## scheelite-type calcium molybdenum oxide
r2SCAN results
stiffness matrix element C33: 132 GPa
stiffness matrix element C44: 36.9 GPa
stiffness matrix element C66: 46.1 GPa
measured: C33 126.5 GPa (tetragonal, single crystal, 298 K), C44 36.9 GPa (single crystal, 293 K), C66 45.8 GPa (powellite, single crystal, 298 K)

## alpha-manganese(II) molybdate
PBE0 results
mean atomic volume: 14 Å3/atom
measured: volume 14.23 Å³/atom (diffraction)

## molybdenum(V) fluoride (C2/m)
r²SCAN+rVV10 results
E_f: -2.7 eV/atom
measured: formation enthalpy -1387 kJ/mol (alkaline hydrolysis calorimetry)

## inverse spinel ferrous orthotitanate (Imma)
AM05 results
orientation-averaged shear modulus G: 46.9 GPa
isotropic modulus of elasticity E: 129 GPa
ν (polycrystalline): 0.375

## europium indium phosphide Eu3In2P4 (Pnnm)
AM05 results
calculated band gap: 0.0 eV
measured: band gap 0.5 eV (approximate, from Eg/2kT fit over 130-300 K, resistivity vs temperature)

## alpha-SnSe (Pnma)
r²SCAN+D4 results
calculated minimum vertical gap between the valence and conduction bands: 1.30 eV
measured: smallest direct gap 1.2 eV (orthorhombic, 300 K)

## monoclinic molybdenum(IV) oxide
vdW-DF2 results
total magnetic moment per atom: 0.0 μ_B/atom

## BT4 (Pmmn)
r2SCAN results
calculated minimum vertical gap between the valence and conduction bands: 3.47 eV